MACE-MPA-0 (machine-learned potential) gives Zr5Te2Se2 in C2/m an energy of formation of -1.03 eV per atom.
GGA-PBEsol gives Ti2Na2Sb2O in I4/mmm, no. 139 a density of states within about 0.2 eV of the Fermi level of 0.580 states/eV per atom and a largest spin moment on one atom of 0.001 μB.
PET-OMat-S (machine-learned potential) predicts that Co4Mn5V in P4/mmm, no. 123 has an elastic constant C44 of 94.34 GPa.
GGA-PBEsol gives AgInSe2 in P3m1 a volume of 27.6 Å³ per atom. In the lab, AgInSe2 (I-42d) shows a volume of 27.00 Å³/atom (diffraction).
GGA-PBEsol gives fluorite-type PtAl2 in Fm-3m (-1% biaxial strain in the (001) plane) a volume of 17.1 Å³ per atom. Experiment gives unstrained PtAl2 (Fm-3m) a volume of 17.20 Å³/atom (diffraction).
PBE+D3 predicts that Ga2In2Sb3P in R3m, no. 160 ((0001) in-plane biaxial strain of +1%) has a volume of 30.9 Å³ per atom.
GGA-PBEsol gives AlIn3P2As2 in Cm, no. 8 (with the lattice vectors of Ga3AlP2As2) a mean distance to the nearest neighbour of 2.347 Å and a mean distance from the In site to its 4 nearest neighbours of 2.440 Å.
GGA-PBEsol predicts that Mg2SnGeO6 in R3 has an energy of formation of -2.22 eV per atom.
GGA-PBEsol gives NbZrPb2O6 in P4/mmm, no. 123 (+3.6% [110]/[001] shear strain) (remark: doubtful: the cells may differ in a second way, such as a distortion that only some of them made, so their differences needn't come from the stated change) a mean distance to the nearest neighbour of 2.150 Å, a shortest distance from Pb to its first shell of neighbours of 2.634 Å and a longest distance from Pb to its first shell of neighbours of 3.153 Å.
optB88-vdW predicts that B2 MgAu in Pm-3m has a density of states within about 0.2 eV of the Fermi level of 0.279 states/eV per atom and a mean Fermi velocity of 13.15 10⁵ m/s.
vdW-DF-C09 gives PbInAg7Au in Pm, no. 6 an energy of formation of 0.10 eV per atom.
mBJ predicts that Al2O3 in R-3, no. 148 ((0001) in-plane biaxial strain of -4.5%) has a mean electron mass of 0.45 electron masses.
LDA gives SnIn3Au2Pd2 in Amm2, no. 38 (+2.4% axial strain in the [001] direction) a theoretical band gap of 0.00 eV.
r2SCAN+rVV10 gives PbSi6C7 in R3m, no. 160 an energy of formation of 0.03 eV per atom.
LDA predicts that Sn3ZnO4 in P4mm, no. 99 has a mean electron mass of 0.43 electron masses.
HSE06 gives a sheet of In2TeSe (-1% biaxial strain in its plane) a theoretical band gap of 2.11 eV.
RPBE gives a sheet of VTe2 (on the lattice of CrTe2) a work function of 4.55 eV.
GGA-PBEsol gives Ni2PdCoGe4 in Pm, no. 6 a density of states within about 0.2 eV of the Fermi level of 0.314 states/eV per atom.
LDA predicts that MoSSe in P-6m2, no. 187 has a lowest optical phonon at the zone centre (negative if imaginary) of 32.54 cm⁻¹.
PBEsol0 predicts that CdMnTe2 in R3m, no. 160 (ferromagnetic configuration) has a theoretical band gap of 2.11 eV. Experimentally, CdMnTe2 (alloy, F-43m) has a band gap of 2.2 eV (293 K, optical absorption edge).
Stillinger-Weber (force field) gives Cd2HgS2Se in P3m1 a lowest optical phonon at the zone centre (negative if imaginary) of 54.38 cm⁻¹.
GGA-PBEsol predicts that InAlV6 in Pm-3, no. 200 has a density of states within about 0.2 eV of the Fermi level of 1.732 states/eV per atom, a spin polarisation near the Fermi level of -13.29 % and a largest spin moment on one atom of 0.267 μB.
LDA (VWN) predicts that m-HfO2 (at 7.5 GPa) has a theoretical smallest direct gap of 4.305 eV. Experiment gives HfO2 (monoclinic, P21/c) at ambient pressure a smallest direct gap of 5.61 eV (powder, 300 K, diffuse reflectance).
PET-OMat-S (machine-learned potential) gives InNaTe2 in I4/mcm, no. 140 a volume of 32.3 Å³ per atom. Experimentally, it has a volume of 31.53 Å³/atom (diffraction).